Simulation summary

1. Ga4As3Sb (Pmm2): HSE06 calculated VBM–CBM gap 0.97 eV; vs lab value: GaAs0.75Sb0.25 (alloy, F-43m): band gap = 1.08 eV (film, 300 K, photoemission)
2. In2SeS (P-6m2): GW (G0W0 from PBE) calculated VBM–CBM gap 1.14 eV
3. chalcopyrite ZnSiP₂: GLLB-SC hole effective mass m_h* harmonically averaged over directions 0.296 m_e; vs lab value: hole mass = 0.4 m_e (300 K, Hall effect)
4. In₂AlNSb₂ (I-4m2, tetragonal): PET-OMAD-S (machine-learned potential) E_f 0.14 eV per atom
5. FeMnSSe (R3m, rhombohedral), +2.4% (10-10) biaxial strain: vdW-DF net spin moment 1.25 μ_B/atom
6. SiS2 (Pa-3): LDA (remark: doubtful: it includes the strain energy of another functional's geometry) energy difference ΔE with respect to the Ibam phase 327.9 meV per atom
7. Cd₂TeS (P4/mmm, tetragonal): PET-OMat-S (machine-learned potential) volume 25.1 A^3/atom
8. AlB2-type HfB2 (P6/mmm): PBE bulk modulus 249 GPa; vs lab value: bulk modulus = 282 GPa (powder, radial X-ray diffraction under pressure)
9. intermetallic TaRuIrCo (Pmmm, orthorhombic): PBEsol E_f -0.38 eV per atom
10. yttrium scandium indium nitride YSc₆InN₈ (Cmmm, orthorhombic), +3% (001) biaxial strain: PBE hole effective mass m_h* harmonically averaged over directions 0.374 m_e, E_strain 26.68 meV per atom, average in-plane stress (tensile positive) 11.37 GPa
11. intermetallic AgZn (R-3m, rhombohedral), lattice fixed to that of CuZn: PBEsol electronic DOS in a window of about ±0.2 eV centered on the Fermi energy 0.238 states/eV per atom, average v_F 12.63 10⁵ m/s
12. hafnium zirconium titanium nitride HfZrTi₂N₂ (P2₁, monoclinic), -3.6% (010) biaxial strain: PBE electronic DOS in a window of about ±0.4 eV centered on the Fermi energy 0.560 states/eV per atom, E_strain 27.26 meV per atom, average in-plane stress (tensile positive) -8.551 GPa
13. In5GaSe6, sheet: r²SCAN unit-cell parameter a 3.986 angstrom, lattice parameter b 20.75 angstrom, average distance from each atom to its closest neighbor 2.599 angstrom, thickness excluding van der Waals radii 5.409 angstrom
14. vanadium molybdenum chloride VMoCl₆ (P-31m, trigonal): vdW-DF-cx electronic DOS in a window of about ±0.2 eV centered on the Fermi energy 0.632 states/eV per atom, spin polarization P close to the Fermi level 79.67 %, largest atomic spin magnetic moment 1.719 μB
15. gallium aluminum nitride Ga₃AlN₄ (Cm, monoclinic): HSE06@PBE calculated minimum direct energy gap 3.933 eV; vs lab value: Ga3AlN4 (alloy, P63mc): band gap = 3.95 eV (film, 106 nm, 300 K, spectroscopic ellipsometry)
16. Bi₃SbTe₆ (Pm, monoclinic), +1.5% (001) biaxial strain: PBE+D3(BJ) volume 33.6 A^3/atom
17. BiSbAs₂O₈ (Pm, monoclinic): rVV10 bulk modulus 47 GPa
18. rhombohedral Bi (R-3m, rhombohedral): PBE volume 36.9 A^3/atom; vs lab value: volume = 35.07 Å³/atom (78 K, diffraction)
19. AlNbO4 (Pnc2), -1.5% biaxial strain in the (100) plane: PBEsol (remark: without LO-TO splitting) maximum zone-center phonon frequency (no LO-TO splitting) 888 cm⁻¹
20. LaAlO3 (P3m1): GW (G0W0 from PBE) calculated minimum direct energy gap 3.846 eV; vs lab value: LaAlO3 (R-3c): band gap = 5.6 eV (single crystal, optical measurement)
21. intermetallic TiNbCo₆ (P-6m2, hexagonal), +2.25% [0001]/[1-100] shear strain: PBEsol average distance from each atom to its closest neighbor 2.434 angstrom, shortest bond length from Ti to its first coordination sphere 2.509 angstrom, distance from titanium to the furthest atom in its first coordination sphere 2.569 angstrom
22. HfNbN2 (Imma), at 10 GPa: PBEsol unit-cell parameter a 6.212 angstrom, lattice parameter b 8.779 angstrom, c-axis lattice parameter 6.209 angstrom, volumetric mass density 11.75 g/cc, average distance from each atom to its closest neighbor 2.188 angstrom, shortest bond length from Nb to its first coordination sphere 2.195 angstrom
23. Lu₂F₃Cl₃ (P-6m2, hexagonal): r²SCAN+rVV10 E_f -3.06 eV per atom
24. wurtzite GaP (P63mc), -1.5% biaxial strain in the (0001) plane: PET-OMAD-S (machine-learned potential) E_strain 5.350 meV per atom, average in-plane stress (tensile positive) -2.939 GPa